Simulation summary

PBEsol predicts that ScAlN2 [R-3m] (+1.6% biaxial strain in the (0001) plane) has a mean atomic volume of 10.0 A^3/atom.
LDA gives L12 Pt3In [Pm-3m] (-1% biaxial strain in the (001) plane) an average DOS within approximately ±0.2 eV of the Fermi level of 0.710 states/eV per atom, a mean Fermi velocity ⟨v_F⟩ of 4.098 10⁵ m/s, an E(ε) − E(0) of 2.804 meV per atom and a half-trace of the in-plane stress tensor (compression negative) of -2.805 GPa.
PBEsol predicts that InBN2 [P-4m2] has a ρ of 6.435 g/cm³, a mean nearest-neighbour (NN) spacing of 1.776 Å, an a of 2.919 Å, a unit cell dimension c of 4.654 Å and a mean distance between the indium site and the 4 closest atoms of 2.113 Å.
Measurements on SiC (phase not stated) find a bulk modulus of 224 GPa. PBEsol predicts that 2H-silicon carbide [P6_3mc] has a K_0 of 222 GPa.
WC predicts that rocksalt calcium sulfide (-1.2% uniaxial strain along [001]) has a hole effective mass (harmonic mean over directions) of 0.470 m0.
Measurements on KMgF3 (Pm-3m) at ambient pressure find a volume of 12.70 Å³/atom (diffraction). PBEsol predicts that perovskite potassium magnesium fluoride [Pm-3m] (at 6 GPa) has a mean atomic volume of 11.8 A^3/atom.
LDA gives antiperovskite La3InN [Pm-3m] an average DOS within approximately ±0.4 eV of the Fermi level of 0.590 states/eV per atom.
LDA predicts that ZnGeN2 [R-3m] (remark: doubtful) has an ε_s of 52.5.
PBE predicts that GaAlN2 [R3m] (-0.8% biaxial strain in the (0001) plane) has a conduction-band effective mass of 0.23 m0.
LDA (VWN) gives rocksalt magnesium sulfide [Fm-3m] a hole effective mass (harmonic mean over directions) of 0.478 m0.
r2SCAN gives AgSn3 [P-3m1] a calculated bandgap of 0.00 eV.
Experimentally, Mg2SiO4 (Fd-3m) at ambient pressure has a volume of 9.36 Å³/atom (diffraction). PET-MAD-S 1.6 (machine-learned potential) predicts that magnesium orthosilicate [Fd-3m] (at 7.5 GPa) has a mean atomic volume of 9.0 A^3/atom.